Simulation summary

With rev-vdW-DF2, we obtain for 2H-WSe2 (P63/mmc) (-2% biaxial strain in the (0001) plane) a lowest optical phonon at the zone centre (negative if imaginary) of 13.20 cm⁻¹.
With PBEsol, we obtain for monoclinic Cl1 Li1 O3 (P2₁/m) a lowest optical phonon at the zone centre (negative if imaginary) of -37.07 cm⁻¹, a mean electronic relative permittivity of 2.479 and a long-wavelength refractive index (mean over directions) of 1.574. When Cl1 Li1 O3 (cubic) is measured, the refractive index is 1.64 (at 589 nm).
With LDA, we obtain for cubic Br6 K2 Sn1 (Fm-3m) (pressurized to 2 GPa) a lowest optical phonon at the zone centre (negative if imaginary) of -47.75 cm⁻¹.
Calculations on rocksalt KF (uniaxial strain ε = +1% along [111]) with PBEsol yield a lowest optical phonon at the zone centre (negative if imaginary) of 181.1 cm⁻¹, a mean electronic relative permittivity of 2.017, a long-wavelength refractive index (mean over directions) of 1.420 and a birefringence (extraordinary less ordinary index) of 0.000. Experiment gives unstrained KF (Fm-3m) an electronic permittivity of 1.85. Experiment gives unstrained KF (cubic, Fm-3m) a refractive index of 1.352.
With PET-OMat-S (machine-learned potential), we obtain for trigonal C1 Hf1 W1 (P3m1) a lowest optical phonon at the zone centre (negative if imaginary) of 118.9 cm⁻¹.
Calculations on an atomically thin sheet of Mo1 Te2 (uniaxially strained in-plane by -0.8%, normal to a shortest lattice vector) with Stillinger-Weber (force field) yield a lowest optical phonon at the zone centre (negative if imaginary) of 116.7 cm⁻¹.
Calculations on GaCu2InO4 (P-3m1) with r2SCAN+D3(BJ) yield a lowest optical phonon at the zone centre (negative if imaginary) of 43.07 cm⁻¹.
Calculations on Ta2TiC2 (R-3m) with PET-OMat-S (machine-learned potential) yield a lowest optical phonon at the zone centre (negative if imaginary) of 92.46 cm⁻¹.
Calculations on cubic Na3 Nb1 S4 (P-43m) with PBEsol (remark: doubtful) yield a lowest optical phonon at the zone centre (negative if imaginary) of -31.87 cm⁻¹.
Calculations on hexagonal Al1 B1 P2 (P-6m2) with PBE+D4 yield a lowest optical phonon at the zone centre (negative if imaginary) of -274.6 cm⁻¹.
With PBE, we obtain for trigonal N3 Sc2 Y1 (P-3m1) (uniaxial strain ε = -2% along [0001]) a lowest optical phonon at the zone centre (negative if imaginary) of 151.3 cm⁻¹.
Calculations on tetragonal Al1 Nb1 O4 (I4₁/a) with SevenNet-l3i5 (machine-learned potential) yield a lowest optical phonon at the zone centre (negative if imaginary) of 157.9 cm⁻¹.
With r²SCAN, we obtain for trigonal Cd5 Mg1 S3 Se3 (P3m1) a lowest optical phonon at the zone centre (negative if imaginary) of 23.25 cm⁻¹.
Calculations on tetragonal S1 Se2 Te1 Zn4 (I-4) with PET-OMAD-S (machine-learned potential) yield a lowest optical phonon at the zone centre (negative if imaginary) of 63.87 cm⁻¹.
With LDA, we obtain for tetragonal Br2 Hg1 (P4₂/nmc) (-1% (001) biaxial strain) a lowest optical phonon at the zone centre (negative if imaginary) of 12.34 cm⁻¹.
With MACE-MPA-0 (machine-learned potential), we obtain for trigonal Al1 Ga4 In1 P6 (P3m1) a lowest optical phonon at the zone centre (negative if imaginary) of 43.02 cm⁻¹.
With GFN1-xTB (tight binding), we obtain for rocksalt TiN (Fm-3m) (uniaxial strain ε = -1% along [001]) a lowest optical phonon at the zone centre (negative if imaginary) of 280.6 cm⁻¹.
With rigid-ion Morse (force field), we obtain for hexagonal ordered Mg₀.₅Zn₀.₅O (P-6m2) (uniaxial ε_[0001] = +1.6%, ε⊥ = 0) a lowest optical phonon at the zone centre (negative if imaginary) of 211.9 cm⁻¹.
With PET-OMat-S (machine-learned potential), we obtain for α-FeSi₂ a lowest optical phonon at the zone centre (negative if imaginary) of 215.8 cm⁻¹.
Calculations on NaCl-type NaI (uniaxial strain ε = -1.5% along [111]) with PBE+D3 yield a lowest optical phonon at the zone centre (negative if imaginary) of 124.1 cm⁻¹.
Calculations on rocksalt CdS (+4.5% (001) biaxial strain, out-of-plane dimension fixed) with PBEsol yield a lowest optical phonon at the zone centre (negative if imaginary) of 37.95 cm⁻¹.
Calculations on trigonal ordered Cd₀.₅Hg₀.₅Te (P3m1) (-1% (0001) biaxial strain) with LDA yield a lowest optical phonon at the zone centre (negative if imaginary) of 22.07 cm⁻¹.
With PBEsol, we obtain for rhombohedral In1 O4 Sc1 Zn1 (R3m) (uniaxial strain ε = -0.8% along [11-20]) a lowest optical phonon at the zone centre (negative if imaginary) of 79.46 cm⁻¹.
Calculations on Cu2Co3Ni3 (P-4m2) with PET-OMat-S (machine-learned potential) yield a lowest optical phonon at the zone centre (negative if imaginary) of 138.0 cm⁻¹.
Calculations on BiSbSe2Te (R3m) with LDA yield a lowest optical phonon at the zone centre (negative if imaginary) of 48.02 cm⁻¹.
With PBEsol, we obtain for CuAu-ordered Ga₀.₅Al₀.₅N (-1.5% (110) biaxial strain) a lowest optical phonon at the zone centre (negative if imaginary) of 254.0 cm⁻¹, a mean electronic relative permittivity of 5.149 and a long-wavelength refractive index (mean over directions) of 2.269. Measurements on Ga0.5Al0.5N (alloy, P63mc) find an electronic permittivity of 4.4 (film, in the basal plane, infrared ellipsometry).
Calculations on cotunnite SrF₂ with PBE yield a lowest optical phonon at the zone centre (negative if imaginary) of 51.37 cm⁻¹, a mean electronic relative permittivity of 2.373 and a long-wavelength refractive index (mean over directions) of 1.540. In the lab, it shows a refractive index of 1.482 (at 589 nm, 9-coordinate polymorph). In the lab, SrF2 (fluorite, Fm-3m) shows an electronic permittivity of 2.07.
Calculations on monoclinic Al6 As1 P4 Sb1 (Pm) with PET-MAD-S 1.6+D3(BJ) (machine-learned potential) yield a lowest optical phonon at the zone centre (negative if imaginary) of 58.65 cm⁻¹.
Calculations on GaAl2AsSb2 (P3m1) with PET-OMAD-S (machine-learned potential) yield a lowest optical phonon at the zone centre (negative if imaginary) of 41.88 cm⁻¹.
With PBE, we obtain for hexagonal Ag2 La1 (P6/mmm) a lowest optical phonon at the zone centre (negative if imaginary) of 73.99 cm⁻¹.
With rigid-ion Morse (force field), we obtain for tetragonal O2 Zr1 (P4₂/nmc) (remark: doubtful: this method may have relaxed the cell to another structure than the given one) a lowest optical phonon at the zone centre (negative if imaginary) of 436.2 cm⁻¹.
Calculations on monoclinic Co2 Fe5 (C2/m) with MACE-MPA-0 (machine-learned potential) yield a lowest optical phonon at the zone centre (negative if imaginary) of 155.3 cm⁻¹.